Simulation summary

RuGe in Pm-3m, #221, (110) surface, 8.5 Å film
functional: rev-vdW-DF2
work function: 5.13 eV

GaAl2Sb2As in P3m1, #156, neutral gallium self-interstitial, 24-atom cell
functional: HSE06
remark: doubtful
net spin moment of the cell: 0.000 μB
largest spin moment on one atom: 0.000 μB

B4As2BiSb in P-42m
functional: PBE
energy of mixing from B2AsSb and B2AsBi in the P-4m2 structure: 3.662 meV/atom

copper chromium disulfide in R3m, #160, (11-20) surface, 5.2 Å film
functional: PET-OMat-S (machine-learned potential)
surface energy: 0.62 J/m²

half-Heusler ScNiSb, neutral oxygen at an interstitial site, 24-atom cell
functional: TPSS
calculated gap between filled and empty levels: 0.175 eV

SrCdF4 in R-3m, #166
functional: PBEsol
lattice constant a: 3.952 Å
lattice constant c: 19.22 Å
density: 5.288 g/cm³
mean distance to the nearest neighbour: 2.363 Å
shortest distance between two atoms: 2.317 Å

CdMg5Se6 in P3m1, #156
functional: LDA
energy of formation: -1.12 eV per atom

tantalum monosulfide in P-6m2, #187, (11-20) surface, 4.9 Å film
functional: BLYP
remark: doubtful: it includes the strain energy of another functional's geometry
surface energy: 0.44 J/m²

Li4SrP2 in R-3m
functional: SCAN
calculated smallest direct gap: 2.282 eV

normal spinel cobalt gallate, neutral lithium at an interstitial site, 28-atom cell
functional: revPBE
remark: doubtful: the moment doesn't fit the electron count, so bands are partly filled on this k-mesh
net spin moment of the cell: 0.889 μB
largest spin moment on one atom: 2.542 μB

Bi2O2Te in I4/mmm
functional: r²SCAN
lattice constant a: 3.992 Å
lattice constant c: 12.79 Å
experiment: a = 3.98, c = 12.7 Å (tetragonal layered)

ruthenium in Cmcm, #63
functional: PBE+SOC
density of states within about 0.4 eV of the Fermi level: 0.860 states/eV per atom

rock-salt ScP in Fm-3m, (001) surface, 13.3 Å film
functional: LDA
work function: 4.64 eV

MgZn2O3 in Imm2
functional: HSE06
calculated band gap: 3.10 eV
experiment: MgZn2O3 (alloy, P63mc): band gap 3.99 eV (film, optical transmission)

B-Ta2O5 in C2/c, N substituting for O (site 2 of 3), 5% N
functional: PBE
net spin moment of the cell: 1 μB
largest spin moment on one atom: 0.526 μB

Fe4N in Pm-3m
functional: PBEsol
remark: doubtful
spin polarisation near the Fermi level: -20.70 %